First-principles data

Formula; Space group; Case; Method; Volume [Å³/atom]; experiment
wurtzite InN; P63mc; -0.75% biaxial strain in the (0001) plane; DFT-PBEsol; 15.4; unstrained InN (P63mc): volume = 15.39 Å³/atom (diffraction)
Ti3HfSi4; Pmmm, no. 47; (001) plane strained biaxially by +4.5%; DFT-r2SCAN; 15.9; -
SnGe6Si3; Cm, no. 8; under uniaxial strain of -1.2% in the [100] direction; MACE-MPA-0 (machine-learned potential); 23.2; -
TiTa3Si4; Pm-3m, no. 221; -; DFT-PBE; 17.0; -
Mo3WN4; P-6m2, no. 187; -; SevenNet-0 (machine-learned potential); 10.2; -
Ni2In-type Co2Ge; -; P = 4 GPa; DFT-PBE; 11.3; -
AlGaCu2Se4; I-4, no. 82; -; MACE-MPA-0 (machine-learned potential); 22.5; -
Pb7S4Se3; R-3m, no. 166; R-3m atomic arrangement with 43% mixed pairs; PET-OMat-S (machine-learned potential); 28.3; -
rock-salt HfN; -; -; SevenNet-l3i5 (machine-learned potential); 11.7; volume = 11.53 Å³/atom (diffraction)
Na4SnO3; Cc; -0.8% biaxial strain in the (100) plane; DFT-PBEsol; 16.5; -
Ge3S4Se2; P-3m1, no. 164; -; rVV10; 21.5; -
CaLiN; Pnma, no. 62; (001) plane strained biaxially by -1%; PET-OMat-S (machine-learned potential); 14.2; -